Calculated properties

formula, symmetry, system, theory, remark, result, lab value
ScPo, "P6_3/mmc, #194", -, N12, -, formation energy from the elements -0.59 eV/atom, -
PdCo4Mn, "P3m1, #156", -, PBEsol+DMFT, -, largest screened d-shell local moment in the paramagnetic phase 1.795 μ_B; largest instantaneous d-electron local moment 2.680 μ_B; QP mass enhancement 2.343, -
GaMo2C MAX phase, -, -, DFT (r2SCAN), -, a 3.063 Å; unit-cell edge length c 13.07 Å; volumetric mass density 8.556 g/cm³; average nearest-neighbor distance 2.275 Å; minimum first-shell distance around Ga 2.749 Å; d_max from Ga to its first coordination shell 3.063 Å, "a = 3.01, c = 13.18 Å (MAX phase), density = 8.79 g/cm³ (theoretical density from lattice parameters)"
Pt2SnSSe5, "P3m1, #156", -, HSE06+D3, -, a 3.708 Å; unit-cell edge length c 16.84 Å; volumetric mass density 7.753 g/cm³; average nearest-neighbor distance 2.537 Å; minimum first-shell distance around Se 2.482 Å; d_max from Se to its first coordination shell 2.675 Å, -
AgCu2AsSe4, P-42m, -, optB88-vdW, -, density of states within about 0.2 eV of the Fermi energy 0.742 states/eV per atom, -
MgPt8, I4/mmm, -, EAM (force field), without LO-TO splitting, maximum zone-center phonon frequency (no LO-TO splitting) 373 cm-1, -
stannite HgCu2GeS4, "I-42m, #121", -, DFT-PBEsol, -, atomic volume 19.5 Å3/atom, volume = 19.84 Å³/atom (diffraction)
RhLuH6, "R-3m, #166", -, DFT (r2SCAN), -, ΘD (elastic) 417.4 K, -
Ni3CoS4, "P-43m, #215", -, DFT-PBEsol, -, atomic volume 15.8 Å3/atom, -
urea phase I (CH4N2O), -, P = 6 GPa, DFT (LDA), -, reciprocal of the direction-averaged inverse hole effective mass 3.552 m₀, -
GdCoPb5, P4/mmm, +1% biaxial strain in the (001) plane, DFT (r2SCAN), -, density of states within about 0.2 eV of the Fermi energy 0.507 states/eV per atom; electron spin polarization in an energy window around EF -28.63 %; maximum site-projected spin moment 7.147 μ_B; strain energy 0.970 meV atom⁻¹; average in-plane stress (σxx + σyy)/2 (tensile > 0) 0.591 GPa, -
Cu2AgRu, "P2/m, #10", "(001) in-plane biaxial strain of +3.6%, no out-of-plane cell relaxation", DFT (r2SCAN), -, density of states within about 0.2 eV of the Fermi energy 0.480 states/eV per atom; average Fermi velocity 4.747 10⁵ m/s; strain energy 42.59 meV atom⁻¹; average in-plane stress (σxx + σyy)/2 (tensile > 0) 12.72 GPa, -
PtWS2Se2, "Pm, #6", -, rev-vdW-DF2, -, atomic volume 19.7 Å3/atom, -
Ni4PtRh5, "P3m1, #156", "-3.6% strain along the [0001] axis, no transverse cell relaxation", hybrid DFT (HSE06), "doubtful: the cells may be in different spin or electronic states, so their differences needn't come from the stated change", magnetic moment 0.83 μB per atom, -
NiCu2In3, P3m1, -, BLYP, doubtful: it includes the strain energy of another functional's geometry, formation energy from the elements 0.33 eV/atom, -
Cu2USi2, "I4/mmm, #139", -, DFT-PBEsol, -, atomic volume 15.1 Å3/atom, volume = 15.75 Å³/atom (diffraction)